{"compound": "Mg6S5Se", "space_group": "P3m1", "system": "-2% biaxial strain in the (10-10) plane", "method": "PBEsol", "unit-cell edge length c [angstrom]": 19.25, "mass per unit volume [g/cc]": 2.350, "mean nearest-neighbour (NN) spacing [angstrom]": 2.437, "shortest bond length from Se to its first coordination sphere [angstrom]": 2.509, "longest center-to-vertex distance in the Se coordination polyhedron [angstrom]": 2.553, "out-of-plane strain normal to (10-10) [%]": 2.179}
{"compound": "AgCd2AlS4", "space_group": "Pmn21", "system": "+2% biaxial strain in the (001) plane", "method": "HSE06@PBE", "calculated bandgap [eV]": 2.59}
{"compound": "tetragonal ordered AgCl0.5I0.5", "space_group": "P4mm, no. 99", "method": "r2SCAN+D4", "calculated min. direct gap [eV]": 1.929}
{"compound": "monoclinic tantalum pentoxide", "space_group": "C2/m, no. 12", "system": "started as C2", "method": "MACE-MPA-0+D3(BJ) (machine-learned potential)", "volume per atom [Å^3/atom]": 13.6, "expt.": "Ta2O5 (Pmmm): volume 12.73 Å³/atom (diffraction)"}
{"compound": "monoclinic Ge3C", "space_group": "C2/m, no. 12", "method": "PET-OMat-S (machine-learned potential)", "remark": "without LO-TO splitting", "highest-frequency Γ mode without LO–TO splitting [cm^-1]": 886}
{"compound": "rhombohedral GeNbO4", "space_group": "R-3m, no. 166", "method": "MACE-MPA-0 (machine-learned potential)", "bulk elastic modulus [GPa]": 204}
{"compound": "cubic indium bismuthide", "space_group": "Fm-3m, no. 225", "method": "SevenNet-0 (machine-learned potential)", "remark": "without LO-TO splitting", "highest-frequency Γ mode without LO–TO splitting [cm^-1]": 57}
{"compound": "orthorhombic neodymium oxybromide", "space_group": "Cmme, no. 67", "system": "+1.5% uniaxial strain along [100]", "method": "PBE0", "largest on-site spin moment [Bohr magnetons]": 2.837}
{"compound": "LuDyFe4", "space_group": "F-43m", "system": "-1.2% biaxial strain in the (001) plane", "method": "PBEsol", "electronic density of states near the Fermi level (within about 0.2 eV) [states/eV per atom]": 2.050, "electron spin polarization in an energy window around EF [%]": 59.78, "largest on-site spin moment [Bohr magnetons]": 4.995, "strain energy Es [meV atom⁻¹]": 8.588, "average in-plane stress (σxx + σyy)/2 (tensile > 0) [GPa]": -2.468}
{"compound": "lithium niobate-type TiFeO3", "method": "mBJ", "largest on-site spin moment [Bohr magnetons]": 3.656, "expt.": "TiFeO3 (ilmenite, R-3): ordered moment 4 μB (for Fe)"}
{"compound": "Na4LiF5", "space_group": "I4/mmm", "method": "HSEsol", "calculated bandgap [eV]": 8.14}
{"compound": "monoclinic CoPt2NiSi4", "space_group": "Pm, no. 6", "method": "MACE-MPA-0 (machine-learned potential)", "formation energy [eV/atom]": -0.62}
{"compound": "tetragonal Mn2CuZn", "space_group": "P4/mmm, no. 123", "method": "PET-OMat-S (machine-learned potential)", "remark": "not the ground state", "formation energy [eV/atom]": 0.11}
{"compound": "orthorhombic LaFe4Si2", "space_group": "Pnnm, no. 58", "method": "PBE", "volume per atom [Å^3/atom]": 15.1}
{"compound": "Sn2S3O12", "space_group": "R-3", "system": "-2% biaxial strain in the (0001) plane", "method": "rev-vdW-DF2", "cell parameter a [angstrom]": 8.343, "unit-cell edge length c [angstrom]": 24.36, "mass per unit volume [g/cc]": 3.566, "mean nearest-neighbour (NN) spacing [angstrom]": 1.572, "shortest bond length from S to its first coordination sphere [angstrom]": 1.455, "longest center-to-vertex distance in the S coordination polyhedron [angstrom]": 1.529}
{"compound": "hexagonal cobalt(II) selenide", "space_group": "P63/mmc, no. 194", "method": "PBEsol", "lowest ω_opt(Γ) (< 0 if imaginary) [cm^-1]": 100.2}
{"compound": "orthorhombic ZrHf2TiS8", "space_group": "C222, no. 21", "system": "+1% uniaxial strain along [001]", "method": "PBE", "volume per atom [Å^3/atom]": 23.2}
{"compound": "tetragonal ordered Sc0.6In0.4N", "space_group": "I4/mmm, no. 139", "system": "-3% biaxial strain in the (001) plane, other dimensions held", "method": "PET-OMat-S (machine-learned potential)", "lowest ω_opt(Γ) (< 0 if imaginary) [cm^-1]": 103.7}
{"compound": "tetragonal ordered Sn0.25Si0.25Ge0.5", "space_group": "I-42d, no. 122", "system": "-2% biaxial strain in the (001) plane", "method": "GFN1-xTB (tight binding)", "strain energy Es [meV atom⁻¹]": 6.452, "average in-plane stress (σxx + σyy)/2 (tensile > 0) [GPa]": -2.091}
{"compound": "trigonal Cu2GaScO4", "space_group": "P-3m1, no. 164", "system": "on the lattice of Cu2GaAlO4", "method": "PBEsol", "lowest ω_opt(Γ) (< 0 if imaginary) [cm^-1]": 21.43, "mean electronic dielectric constant ε∞": 6.543}
{"compound": "AgF", "space_group": "Pm-3m", "system": "-2% biaxial strain in the (001) plane", "method": "LDA", "remark": "doubtful", "electronic density of states near the Fermi level (within about 0.2 eV) [states/eV per atom]": 0.147}
{"compound": "tetragonal ordered Zr0.5Hf0.5O2", "space_group": "P4/mmm, no. 123", "system": "at 10 GPa", "method": "HSE06@PBE", "calculated bandgap [eV]": 5.43}
{"compound": "cubic aluminum nitride", "space_group": "Fm-3m, no. 225", "method": "AM05", "GH [GPa]": 229.2, "polycrystalline Young's modulus (Hill) [GPa]": 533.1, "relative energy vs. the wurtzite polymorph [meV atom⁻¹]": 94.93, "ν_VRH": 0.163, "isotropic aggregate VP [km/s]": 11.75, "expt.": "AlN (P63mc): shear modulus 126 GPa (ceramic, hot-pressed), Young's modulus 320 GPa (ceramic), Poisson's ratio 0.25 (ceramic, 298 K), longitudinal speed of sound 11350 m/s"}
{"compound": "tetragonal Mn2NiPd", "space_group": "P4/mmm, no. 123", "method": "PBE", "mass per unit volume [g/cc]": 8.570, "mean nearest-neighbour (NN) spacing [angstrom]": 2.592, "cell parameter a [angstrom]": 2.728, "unit-cell edge length c [angstrom]": 7.157, "average of the 12 shortest interatomic distances from the Ni site [angstrom]": 2.610}